Calculated properties

rhombohedral Be2KBO3F2 (R32, rhombohedral) by HSE06@PBE => calculated lowest direct band-gap energy E_dir 8.034 eV [experiment: optical gap = 9.7 eV (7 K, lowest)]
alpha-NaS (P-62m), -2% biaxial strain in the (0001) plane by HSE06@PBE => calculated lowest direct band-gap energy E_dir 2.683 eV
HfSi2N4 (Cc), at 6 GPa by PBEsol => unit-cell parameter a 6.131 Å, lattice parameter b 9.495 Å, c-axis lattice parameter 5.642 Å, calculated density 6.707 g/cm^3, mean nearest-neighbour (NN) spacing 1.751 Å, minimum first-shell distance around N 1.660 Å
orthorhombic AlIn2AsSb2 (Imm2, orthorhombic), (100) biaxial strain, ε = +3.6% by r2SCAN => longest Al–X distance (X = first-shell neighbor) 2.737 Å, relative change in the (100) interplanar spacing -1.968 %
orthorhombic Sn2GeSi (Pmm2, orthorhombic) by LDA => DOS within ~0.2 eV of EF 0.059 states/eV per atom, shear modulus (VRH average) 34.02 GPa, Hill-averaged Young's modulus 85.88 GPa, ν (Hill average) 0.262, Vickers hardness (empirical model) 5.137 GPa, vL (polycrystal) 4.490 km/s
NbHfS4, sheet, uniaxial strain of +1.2% parallel to the shortest primitive vector by PBEsol => lateral strain ε_lat (in-plane) -0.235 %
trigonal MoSn3Se4Te4 (P3m1, trigonal) by rev-vdW-DF2 => atomic volume 27 Å³ per atom
alpha-Ti (P63/mmc), +1.8% shear strain between [0001] and [1-100] by PET-MAD-S 1.6 (machine-learned potential) => strain energy 0.415 meV/atom, shear stress τ 0.430 GPa